## InGaAlAs3 [Pmm2]
PET-OMat-S (machine-learned potential) results
bulk modulus B_0: 58 GPa

## Sr6AlFeO2 [Fm-3m]
BEEF-vdW results
average DOS within approximately ±0.2 eV of the Fermi level: 1.003 states/eV per atom
spin polarization ratio near the Fermi energy: -88.05 %
largest local spin magnetic moment μ_spin: 2.819 Bohr magnetons

## NaScSe2 [I-42d]
PBEsol results
remark: doubtful
unit cell dimension c: 9.747 angstrom

## ordered ZnS₀.₅Se₀.₅ [R3m]
LDA results
calculated bandgap: 1.25 eV

## β-Be₃N₂
LDA results
calculated lowest direct band-gap energy E_dir: 4.783 eV
experimental value: Be3N2 (Ia-3): band gap = 3.8 eV (film, ellipsometry)

## SnNiAg₂ [P4/mmm]
PBEsol results
bulk modulus B_0: 125 GPa

## Co₂Nb [Immm]
PBEsol results
volume: 12.5 Å³/atom
experimental value: Co2Nb (Fd-3m): volume = 12.95 Å³/atom (diffraction)

## ZrV₂N [Cmmm]
rMS-RPBEl results
average DOS within approximately ±0.2 eV of the Fermi level: 0.968 states/eV per atom
avg. Fermi velocity v_F: 2.080 10⁵ m/s

## Bi₄As₂Se₃ [P3̄m1], uniaxial ε_[11̄00] = -3%, ε_⊥ = 0
SevenNet-l3i5+D3(BJ) (machine-learned potential) results
lowest zone-center optical phonon frequency (negative if imaginary): 31.11 1/cm

## Sc3PtGa5 [P-62m]
LDA results
heat of formation: -0.86 eV per atom

## InAl2NAs2 [Cm]
LDA results
average DOS within approximately ±0.2 eV of the Fermi level: 0.080 states/eV per atom

## ZnCd2Al2Se6 [P1]
PBEsol results
electron effective mass: 0.14 m_e